Computed values

Q: What does WC give for the (0001) surface plane of ScCd3 (P63/mmc) (9.6 Å film)?
A: The vacuum work function is 4.01 eV.

Q: What does r²SCAN give for a silicon dopant on an aluminum site in CoAl (P213) (6.25% Si)?
A: The average DOS within approximately ±0.4 eV of the Fermi level is 0.730 states/eV per atom.

Q: What does MACE-MPA-0+D3(BJ) (machine-learned potential) give for MgZn2O3 (Imm2)?
A: The atomic volume is 12.0 Å³/atom.

Q: What does GGA-PBE give for Ga2AlBAs4 (Pm)?
A: The ΔH_f is -0.19 eV per atom.

As measured, the (110) surface of GaP (F-43m) has an electron affinity of 3.74 eV ((110) face, photoemission ionisation energy less the band gap).
Q: What does GGA-PBEsol give for the (110) surface plane of zinc blende GaP (F-43m) (13.5 Å film)?
A: The E_vac − E_CBM is 4.45 eV.

Task: estimate the DFT-LDA result for the (100) surface plane of ScCu3 (I4/mmm) (5.9 Å film).
Answer: average DOS within approximately ±0.2 eV of the Fermi level 0.582 states/eV per atom

Task: estimate the TPSS result for a neutral oxygen interstitial in B4 MgO (36-atom cell, Mg-rich) (remark: doubtful: it includes the strain energy of another functional's geometry).
Answer: E_form 7.04 eV

Task: estimate the GGA-PBE result for neutral antisite copper on the silver sublattice (next to 12 Ag) in Ag3Cu2In (P-6m2) (24-atom cell).
Answer: average DOS within approximately ±0.4 eV of the Fermi level 0.294 states/eV per atom